| Compound | Space group | System | Functional | Remark | Result | measured |
|---|---|---|---|---|---|---|
| FeNbSb | F-43m | - | WC | - | V/N 17 A^3/atom | - |
| Zn2La | P6/mmm | +2.25% shear strain between [1-100] and [0001] | r²SCAN | - | density of states N(E) averaged over approximately E_F ± 0.2 eV 0.992 states/eV per atom; average Fermi velocity 3.339 10⁵ m/s; energy relative to the unstrained structure 0.275 meV per atom; shear stress τ 0.222 GPa | - |
| NiHfSi2 | Pmma | - | PET-OMat-S (machine-learned potential) | - | formation energy per atom -0.5 eV/atom | - |
| WMo | Cmmm | - | PET-OMat-S (machine-learned potential) | - | V/N 16 A^3/atom | - |
| Zr3HfS8 | Amm2 | - | PBE | - | electron effective mass m* 0.19 m_e | - |
| LiYH2F2 | R3m | - | PBE+D3(BJ) | - | formation energy per atom -2.0 eV/atom | - |
| β-Si3N4 | P63/m | -2.4% biaxial strain in the (0001) plane | PBEsol | - | static ε_r 8 | unstrained Si3N4 (P63/m): static permittivity = 7.9 (ceramic, hot-pressed, at 10 GHz) |
| Sc5In3N8 | Pmm2 | +2.4% uniaxial strain along [010] | B3LYP | - | calculated electronic band gap 2.5 eV | - |
| Ta3NiSi4 | Pm | -4.5% biaxial strain in the (001) plane | PBE | doubtful: the average over energy may be far from the value at the Fermi level itself, and can even change the other way | density of states N(E) averaged over approximately E_F ± 0.2 eV 0.368 states/eV per atom | - |
| PdCo | R-3m | at 4.5 GPa | PBEsol | - | calculated electronic band gap 0.0 eV | Pd0.5Co0.5 (alloy) at ambient pressure: band gap = 0 eV (metallic, no gap) |
| cotunnite-type BaF2 | - | - | r²SCAN | - | static ε_r 11 | BaF2 (fluorite, Fm-3m): static permittivity = 7.359 (298 K) |
| TaHfSi4 | F222 | - | SCAN | doubtful: it includes the strain energy of another functional's geometry | formation energy per atom -0.4 eV/atom | - |
| SnSi7C8 | Cm | +4.5% shear strain between [001] and [010] | r²SCAN | - | mean NN distance 1.887 Å; minimum first-shell distance around Sn 2.055 Å; distance from tin to the furthest atom in its first coordination sphere 2.134 Å | - |
| AlGa3N4 | Pmc2_1 | +3% uniaxial strain along [100], other dimensions held | PET-OMAD-S (machine-learned potential) | - | energy relative to the unstrained structure 10.03 meV per atom; uniaxial stress σ (positive in tension) 9.373 GPa | - |
| SiGe | Cm | +0.8% biaxial strain in the (010) plane | GFN1-xTB (tight binding) | without LO-TO splitting | highest optical phonon frequency at Γ 424 cm⁻¹ | Si0.5Ge0.5 (diamond-type random alloy, Fd-3m): highest zone-centre phonon = 490 cm⁻¹ (film, 300 K, Raman scattering) |
| Nb2SSe2Te | P3m1 | P3m1 order with 31% unlike pairs | LDA | - | density of states N(E) averaged over approximately E_F ± 0.4 eV 0.775 states/eV per atom | - |
| VInSr2O6 | P4/mmm | - | MACE-MPA-0 (machine-learned potential) | - | V/N 13 A^3/atom | - |
| Ge | P4_32_12 | -1.2% uniaxial strain along [110] | Tersoff (force field) | without LO-TO splitting | highest optical phonon frequency at Γ 294 cm⁻¹ | unstrained Ge (diamond, Fd-3m): highest zone-centre phonon = 300.7 cm⁻¹ (single crystal, 298 K, Raman scattering) |
| MoVN2 | P3m1 | -0.5% biaxial strain in the (0001) plane | PBEsol | - | strain component in the direction normal to (0001) 0.256 % | - |
| D022 Al3Nb | - | - | PET-MAD-S 1.6 (machine-learned potential) | - | isotropic shear modulus μ (Hill approximation) 94.87 GPa; Hill-averaged Young's modulus 226.0 GPa; elastic modulus C11 217.0 GPa; elastic modulus C12 100.4 GPa; elastic modulus C13 53.82 GPa; elastic modulus C33 248.3 GPa | - |
| In2O3 | Pbca | - | PBEsol | without LO-TO splitting | highest optical phonon frequency at Γ 595 cm⁻¹ | In2O3 (cubic bixbyite, Ia-3): highest zone-centre phonon = 636.2 cm⁻¹ (single crystal, 10 K, Raman spectroscopy) |
| H2SnMoO6 | R-3 | - | SevenNet-l3i5 (machine-learned potential) | - | lowest zone-center optical phonon frequency (negative if imaginary) -1514 cm⁻¹ | - |
| Al2AsSb | P-4m2 | - | RPBE+D3 | - | elastic modulus C13 45.12 GPa; elastic modulus C33 91.03 GPa; elastic modulus C44 44.11 GPa; ν_VRH 0.262; empirically estimated Vickers hardness 5.158 GPa; polycrystalline longitudinal elastic wave velocity v_l 5.181 km s⁻¹ | - |
| ZrMoO5 | I4mm | - | LAK | doubtful | hole effective mass (harmonic mean over directions) 1.587 m_e | - |